First-principles data

| Compound | Space group | Theory | Result | measured |
|---|---|---|---|---|
| rock-salt HfN | - | r2SCAN | plasma frequency 9.34 eV; RMS Fermi velocity 11.3 ×10⁵ m/s; resistivity–mean free path product (ρλ) 6.58 ×10⁻¹⁶ Ω m² | HfN (Fm-3m): plasma energy 7.3 eV (film, 295 K, Drude-Lorentz fit to published optical spectra) |
| CaNa10Sn12 | I-43m | r2SCAN | compression modulus 24 GPa | - |
| SrSn2P2 | P-3m1 | r2SCAN+rVV10 | reflectivity at 450 nm 45 %; reflectivity at 550 nm 39 %; reflectivity at 633 nm 38 %; reflectivity at 650 nm 38 % | - |
| K3O5Re | P3121 | r2SCAN | ΔHf -1.99 eV per atom | - |
| B6Co20Ta3 | Fm-3m | r2SCAN | ΔHf -0.23 eV per atom | - |
| InSr8Zn2 | C2/m | r2SCAN | net magnetization 0.08 μB/atom | - |
| CuGaY | P63/mmc | r2SCAN | Vzz(Y) -1.69 ×10²¹ V/m²; yttrium electric field gradient (EFG) asymmetry parameter 0.00; Vzz(Cu) 6.29 ×10²¹ V/m²; copper electric field gradient (EFG) asymmetry parameter 0.00; magnitude of e²qQ/h at the Cu site 33.5 MHz; Cu NQR frequency ν_NQR (highest line) 16.7 MHz | - |
| Ra2LaPtO6 | Fm-3m | r2SCAN | Vzz(Ra) 0.00 ×10²¹ V/m²; Vzz(La) 0.00 ×10²¹ V/m²; Vzz(Pt) 0.00 ×10²¹ V/m²; Vzz(O) 9.31 ×10²¹ V/m²; oxygen electric field gradient (EFG) asymmetry parameter 0.00; magnitude of e²qQ/h at the O site 5.76 MHz | - |
| FeIrRh | P3m1 | r2SCAN | CIELAB lightness 87; a* 1; CIE b* 1; chroma (C*ab) 2 | - |
| C16H12BrNO | P-1 | r2SCAN+rVV10 | compression modulus 13 GPa | - |
| CoMnTa | Imma | r2SCAN | Mn–Co nearest-neighbor distance 2.41 Å; Ta–Co nearest-neighbor distance 2.77 Å | - |
| AgMoZn2 | P4/mmm | r2SCAN | calculated band gap Eg 0.00 eV | - |
| Ag2AlSnTe4 | I-4 | r2SCAN+rVV10 | Vzz(Te) -22.2 ×10²¹ V/m²; tellurium electric field gradient (EFG) asymmetry parameter 0.83 | - |
| Rb2MnSe2 | Ibam | r2SCAN+rVV10 | compression modulus 24 GPa | - |
| AlH2K | Cmcm | r2SCAN | pressure derivative of the band gap -45.1 meV/GPa; calculated band-gap deformation potential dE_g/d ln V 0.85 eV; calculated direct-gap volume deformation potential aV 0.85 eV; modulus of hydrostatic compression 18.9 GPa | - |
| Sn2SeS | Pmc21 | r2SCAN+rVV10 | shear modulus G 20.7 GPa; Young's modulus 51.0 GPa; lateral contraction ratio ν 0.23; density 5.57 g/cm^3; modulus of hydrostatic compression 29.8 GPa; universal elastic anisotropy index 1.6 | - |